First-principles data

* LaPt$_2$Ge (Cmcm, orthorhombic), (1 0 0)-oriented surface, film 10.2 angstroms in thickness: DFT-PBEsol specific surface energy 1.25 J/m²
* ZnCd$_7$S$_2$Se$_4$Te$_2$ (Imm2, orthorhombic): MACE-MPA-0 (machine-learned potential) cell volume per atom 29.9 Å^3/atom
* Hf$_3$Se (Cmcm, orthorhombic), (0 1 0)-oriented surface, film 10.2 angstroms in thickness: DFT-r2SCAN electronic DOS in a window of about ±0.2 eV centered on the Fermi energy 0.918 states/eV per atom
* LuFe$_4$Ge$_2$ (P4$_2$/mnm, tetragonal), (1 0 0)-oriented surface, film 7.0 angstroms in thickness: DFT-HSE06 electronic DOS in a window of about ±0.2 eV centered on the Fermi energy 0.393 states/eV per atom, spin polarization near the Fermi level 13.26 %, largest local spin magnetic moment μ$_{spin}$ 3.034 μB
* Li$_2$CO$_3$ (P6$_3$/mmc, hexagonal): DFT-r2SCAN calculated band gap 4.74 eV; vs experiment: Li2CO3 (C2/c): optical gap = 7.5 eV (roughly, between 7.1 and 7.6 eV by the onset's assumed shape, at 295 K, by reflection electron energy loss spectroscopy)
* HfTaN (P4/nmm): MACE-MPA-0 (machine-learned potential) bulk elastic modulus 258 GPa
* ZrSi$_2$ (P2$_1$/m, monoclinic): HISS electronic DOS in a window of about ±0.4 eV centered on the Fermi energy 0.223 states/eV per atom
* Y$_3$AsTe$_2$ (P-3m1, trigonal), neutral V$_\text{Te}$, supercell of 54 atoms: DFT-HSE06 electronic DOS in a window of about ±0.4 eV centered on the Fermi energy 0.410 states/eV per atom